Simulation summary

According to DFT-PBEsol, Be₂PtPd (I4/mmm) has a magnetic moment per atom of 0.0 Bohr magnetons per atom.

According to DFT (r2SCAN), In₄IrSr (Pmma) has a shear modulus μ of 39 GPa and a modulus of elasticity in tension of 98 GPa.

According to DD-r2SCANH with spin-orbit coupling, SrS₂ (I4/mcm) has a calculated band gap of 3.0 eV. In experiments on SrS2 (C2/c), the band gap is 2.47 eV (nanostructure, diffuse reflectance).

According to DFT (r2SCAN), La3PbC (Pm-3m) has a magnetic moment per atom of 0.0 Bohr magnetons per atom.

According to r2SCAN+rVV10, SmTl₅Te₄ (P-1) has a shear modulus μ of 16 GPa and a modulus of elasticity in tension of 41 GPa.

At the r2SCAN+rVV10 level, CaBaGe (Pnma) shows a formation energy of -0.7 eV atom⁻¹.

According to hybrid DFT (HSE06), TaAu₂CuSe₄ (P-42m) has a calculated minimum direct band gap of 2.01 eV.

According to HSEsol, tetragonal CsAuBr3 perovskite (I4/mmm) has a formation energy of -1.0 eV atom⁻¹.

According to DFT-PBE, Fe₂SrP₂ (I4/mmm) has a mass per unit volume of 5.24 g cm⁻³, an E_hull (compound itself excluded from the hull) of -120 meV/atom, a cohesive energy of 4.53 eV atom⁻¹ and a Fermi-level density of states of 0.51 per eV per atom.

According to a fit to the RPA's screening (on r2SCAN's bands), ordered CsI₀.₂₅Cl₀.₇₅ (P4/mmm) has an inverse screening length of 1.24 Å⁻¹.

At the r2SCAN+rVV10 level, LiC6I (P3m1) shows a mass per unit volume of 2.95 g cm⁻³, an E_hull (compound itself excluded from the hull) of 50 meV/atom and a cohesive energy of 6.46 eV atom⁻¹.

At the a test of r2SCAN+U's magnetic order (no splitting calculated) level, FeVO₄·H₂O (P-1) shows a mean altermagnetic spin-splitting energy calculated with the HSE06 hybrid functional of 0.000 eV.